Computed values

AgBiIn (Imm2, orthorhombic), +1% uniaxial strain parallel to [010]
functional: WC
volume per atom: 24.4 Å³ per atom

W3ReS4Se4 (P3m1), +1% biaxial strain in the (0001) plane
functional: r²SCAN+D3(BJ)
volume per atom: 19.4 Å³ per atom

Fe2SbTe (P-6m2), -0.8% uniaxial strain along [0001]
functional: PBEsol
volume per atom: 16.8 Å³ per atom

Br$_3$Cs$_3$I$_3$Lu (R3m, rhombohedral), at 1 GPa
functional: PBE
volume per atom: 48.7 Å³ per atom

Pb$_4$S$_2$SeTe (Pm, monoclinic)
functional: rev-vdW-DF2
volume per atom: 30.1 Å³ per atom

MgSnTe$_2$ (P-6m2, hexagonal), at 1 GPa
functional: rev-vdW-DF2
volume per atom: 37.8 Å³ per atom

δ′-niobium nitride, P63/mmc before relaxation
functional: BLYP
volume per atom: 11.4 Å³ per atom
measured: volume = 10.55 Å³/atom (diffraction)

La2YAlO6 (R-3)
functional: PBEsol
volume per atom: 13.0 Å³ per atom